Calculated properties

crystal	symmetry	case	functional	remark	result	lab value
Li2TiF6	P42/mnm	at 9 GPa	evGW@r2SCAN	doubtful: differences from other cells or methods may come from unequal k-meshes, smearings or other settings	theoretical minimum direct energy gap 11.13 eV	-
Cd2Mg4Se3Te3	P3m1, #156	-	DFT-PBEsol	-	C13 29.35 GPa; C33 68.63 GPa; C44 11.39 GPa; polycrystalline Poisson's ratio ν (Hill average) 0.356; polycrystalline longitudinal sound velocity 3.740 km/s; transverse elastic wave velocity in the polycrystal 1.768 km/s	-
C22H19NOSe	P1, #1	1 GPa	HISS	-	theoretical band-gap energy 3.4 eV	-
ordered Cd0.875Hg0.125Se0.875Te0.125	P3m1, #156	-	PET-OMat-S (machine-learned potential)	-	C44 13.24 GPa; polycrystalline Poisson's ratio ν (Hill average) 0.340; polycrystalline longitudinal sound velocity 3.318 km/s; transverse elastic wave velocity in the polycrystal 1.634 km/s; Debye temperature (elastic) 174.3 K	-
Co3Fe5	Pmm2	-	DFT-HSE06	-	DOS within ~0.2 eV of EF 0.328 states/eV per atom; spin polarisation near the Fermi level -36.98 %; maximum atom-resolved spin moment 3.188 Bohr magnetons	-
AuAgBr6	P312, #149	-	rMS-RPBEl	-	E_form 0.1 eV per atom	-
Sc2InSbO6	R3, #146	-	TASK	-	directionally averaged hole effective mass (harmonic mean) 3.255 mₑ	-
In3Ga4AlAs8	Pm	+1% biaxial strain in the (010) plane	GW (G0W0@r2SCAN)	-	theoretical band-gap energy 0.6 eV	-
TiAuIn2	P4/mmm, #123	-	SCAN+rVV10	-	theoretical band-gap energy 0.0 eV	-
Cu9In2Ge	P4/mmm, #123	-	DFT (LDA)	-	theoretical band-gap energy 0.0 eV	-
LuNi2Si3	I4/mmm, #139	-	WC	-	theoretical band-gap energy 0.0 eV	-
ordered ZrI2Br0.5Cl0.5	Pm, #6	6 GPa	rev-vdW-DF2	-	DOS within ~0.2 eV of EF 0.355 states/eV per atom	-
Ta2WS4Se2	P3m1, #156	-	vdW-DF3-opt2	-	E_form -1.0 eV per atom	-
Hf2TiS6	P-31m	-	r2SCAN+rVV10	-	V/N 21 A^3/atom	-
alpha-N	Pa-3	+1.5% shear strain between [001] and [110]	vdW-DF	-	strain energy Es 0.099 meV/atom; shear stress τ 0.003 GPa	-
Ba2RuHgN	P4/mmm, #123	-	SevenNet-0 (machine-learned potential)	-	E_form -0.4 eV per atom	-
α-cristobalite germania	-	-	WC	-	conduction-band effective mass 0.46 mₑ	-
La2CoPtGa4Al8	I4/mmm, #139	-	DFT-PBEsol	-	min. optical phonon freq. at Γ (imag. as negative) 82.78 cm^-1	-
BiSb3SeTe5	-	sheet, uniaxial strain of +2% in the sheet plane, transverse to the shortest primitive vector	DFT-r2SCAN	-	resulting in-plane strain in the transverse direction -0.440 %	-
chalcopyrite silver thiogallate	I-42d, #122	+1.6% equibiaxial strain in (110), other strain components zero	RS-DDH	-	theoretical band-gap energy 2.1 eV	unstrained AgGaS2 (chalcopyrite, I-42d): band gap = 2.76 eV
TaPtS2Se2	P2/m, #10	-	optB88-vdW	-	DOS within ~0.2 eV of EF 0.518 states/eV per atom	-
AgCuBrI	P3m1, #156	-	PET-OMat-S (machine-learned potential)	-	C44 7.56 GPa; polycrystalline Poisson's ratio ν (Hill average) 0.379; polycrystalline longitudinal sound velocity 2.943 km/s; transverse elastic wave velocity in the polycrystal 1.299 km/s; Debye temperature (elastic) 141.6 K	-
cesium hexafluorostannate	Fm-3m, #225	-	SevenNet-l3i5 (machine-learned potential)	-	E_form -2.8 eV per atom	-
In3AlP2Sb2	Pm	-	PET-MAD-S 1.6 (machine-learned potential)	-	polycrystalline longitudinal sound velocity 4.230 km/s; transverse elastic wave velocity in the polycrystal 2.280 km/s; Debye temperature (elastic) 247.6 K	-
CuAl2NSe2	I-4m2	-	PET-MAD-S 1.6 (machine-learned potential)	without LO-TO splitting	ω_max(Γ) 542 cm^-1	-
SiS2-type beryllium bromide	-	-	rev-vdW-DF2	-	V/N 26 A^3/atom	volume = 26.77 Å³/atom (diffraction)
Sr2Ru4CuSb3	P-4m2, #115	-	DFT-r2SCAN	-	ρ_calc 7.972 g/cc; nearest-neighbor distance averaged over all atoms 2.756 Å; cell parameter a 4.473 Å; c 10.50 Å; mean first-shell distance at the Ru site 2.595 Å	-
cesium hexafluoromanganate(IV)	P-3m1, #164	-	DFT-r2SCAN	-	total magnetic moment per atom 0.3 μB per atom	-
C2H4P4	Cc	at 3 GPa	DFT (LDA)	-	conduction-band effective mass 0.58 mₑ	-
LiAgC2	P-6m2, #187	-1.5% biaxial strain parallel to (0001)	HSE12	-	theoretical band-gap energy 2.6 eV	-
WRh2Co	Ama2, #40	-	AM05	-	DOS within ~0.2 eV of EF 0.756 states/eV per atom; spin polarisation near the Fermi level 2.23 %; maximum atom-resolved spin moment 0.527 Bohr magnetons	-
LaSO	Cmce, #64	-3.6% equibiaxial strain in (010), other strain components zero	DFT-PBEsol	doubtful	directionally averaged hole effective mass (harmonic mean) 1.007 mₑ	-